Crystal	Symmetry	Method	Result	observed
cobalt	Fm-3m, cubic	EAM (force field)	volume per atom 11 Å3/atom	volume = 11.17 Å³/atom (diffraction)
Ir3Cu3Al2	R-3m, rhombohedral	MACE-MPA-0 (machine-learned potential)	formation energy from the elements -0.2 eV atom⁻¹	-